crystal  symmetry  case  method  remark  result  experiment
Ba2CoAgN  P4/mmm  Fe substituting for Co, 1 in 6  r²SCAN  doubtful  lattice constant a 5.822 Å; lattice constant c 3.593 Å; mean distance from the doped site to its 2 nearest neighbours 1.830 Å; change in volume per atom 2.754 %  -
rubidium copper selenide (RbCu$_4$Se$_3$)  P4/mmm  -  r²SCAN  -  lattice constant a 4.009 Å; lattice constant c 10.02 Å  -
yttrium gallium oxide (YGaO$_3$)  C2/c  substitutional sulfur on the oxygen site (site 1 of 3), 1 out of 24  HSE  -  lattice constant a 10.32 Å; lattice constant b 9.618 Å; lattice constant c 5.651 Å; mean distance from the doped site to its nearest neighbour 2.151 Å; change in volume per atom 2.954 %  -
intermetallic MgLaPt  P31m  -  r²SCAN  -  lattice constant a 7.657 Å; lattice constant c 4.172 Å  -
Ti$_4$CP$_2$N  P$\bar{3}$m1  substitutional arsenic on the phosphorus site, 1 out of 8  r²SCAN  -  lattice constant a 3.178 Å; lattice constant c 11.39 Å; mean distance from the doped site to its 6 nearest neighbours 2.543 Å; change in volume per atom 0.682 %  -
trirutile WNbLiO$_6$  -  -  r²SCAN  -  lattice constant a 4.688 Å; lattice constant c 9.264 Å  a = 4.682, c = 9.275 Å (diffraction)
indium gallium aluminum arsenide (In$_2$GaAlAs$_4$)  R3m  substitutional silicon on the aluminum site, 1 out of 4  r²SCAN  -  lattice constant a 4.176 Å; lattice constant c 40.86 Å; mean distance from the doped site to its 4 nearest neighbours 2.470 Å; change in volume per atom 0.417 %  -
niobium telluride (Nb$_5$Te$_4$)  I4/m  substitutional boron on the tellurium site, 1 out of 12  r²SCAN  -  lattice constant a 10.29 Å; lattice constant c 3.689 Å; mean distance from the doped site to its 6 nearest neighbours 2.422 Å; change in volume per atom -2.354 %  -
intermetallic Sc$_4$CoAl$_3$  P4/mmm  substitutional iridium on the cobalt site, 1 out of 4  r²SCAN  -  lattice constant a 3.304 Å; lattice constant c 13.53 Å; mean distance from the doped site to its 8 nearest neighbours 2.788 Å; change in volume per atom 0.234 %  -
intermetallic CoAg$_2$Cu  Cm  -  r²SCAN  -  lattice constant a 4.715 Å; lattice constant b 2.730 Å; lattice constant c 9.127 Å  -
barium hafnium nitride (BaHf$_3$N$_4$)  P6$_3$/mmc  -  r²SCAN  -  lattice constant a 3.273 Å; lattice constant c 23.22 Å  -
PdCaBN  P4/nmm  substitutional strontium on the calcium site, 1 out of 16  r²SCAN  -  lattice constant a 3.776 Å; lattice constant c 7.607 Å; mean distance from the doped site to its 5 nearest neighbours 2.686 Å; change in volume per atom 0.646 %  -
intermetallic CaPd$_2$Zn$_2$  P4/mbm  substitutional platinum on the palladium site, 1 out of 12  r²SCAN  -  lattice constant a 7.487 Å; lattice constant c 2.956 Å; mean distance from the doped site to its 12 nearest neighbours 2.865 Å; change in volume per atom -0.089 %  -
ordered GaAs$_{0.25}$Sb$_{0.75}$  P$\bar{4}$m2  substitutional lead on the gallium site (next to 2 As and 2 Sb), 1 out of 16  r²SCAN  -  lattice constant a 4.304 Å; lattice constant c 12.09 Å; mean distance from the doped site to its 4 nearest neighbours 2.843 Å; change in volume per atom 2.719 %  -
arsenic triselenide  C2/m  -  r2SCAN+rVV10  -  lattice constant a 13.69 Å; lattice constant b 3.732 Å; lattice constant c 9.509 Å  a = 13.37, b = 3.73, c = 9.31 Å (powder, diffraction, on the paper's own axes)
CoPt2Ni9  P4/mmm  Mn substituting for Pt, 1 in 8  r²SCAN  -  lattice constant a 3.599 Å; lattice constant c 10.60 Å; mean distance from the doped site to its 12 nearest neighbours 2.537 Å; change in volume per atom -0.292 %  -